Sr2Fe2OS2F2 (I4/mmm): theory against experiment

Volume
- calculated, DFT-r2SCAN: 16.18 Å³/atom
- calculated, HSE12: 16.45 Å³/atom
- calculated, PET-OMat-S (machine-learned potential): 17.08 Å³/atom
- calculated, r²SCAN+rVV10: 15.94 Å³/atom
- calculated, MACE-MPA-0 (machine-learned potential): 17.62 Å³/atom
- calculated, DFT-PBE: 16.48 Å³/atom
- calculated, DFT-HSE06: 16.49 Å³/atom
- calculated, vdW-DF-C09: 15.52 Å³/atom
- calculated, DFT-PBEsol: 15.28 Å³/atom
- measured: 16.32 Å³/atom (293 K, diffraction)

Lattice constant a
- calculated, DFT-PBEsol: 3.916 Å
- calculated, DFT-PBE: 4.031 Å
- calculated, DFT-r2SCAN: 4.018 Å
- measured: 4.036 Å (tetragonal layered oxychalcogenide, 300 K, neutron powder diffraction)
- measured: 4.04 Å (293 K, X-ray diffraction)

Néel temperature
- calculated, DFT-r2SCAN: 123 K
- measured: 106 K (by magnetisation measurement, on a polycrystal)

Lattice constant c
- calculated, DFT-PBEsol: 17.85 Å
- calculated, DFT-PBE: 18.26 Å
- calculated, DFT-r2SCAN: 18.05 Å
- measured: 17.991 Å (tetragonal layered oxychalcogenide, 300 K, neutron powder diffraction)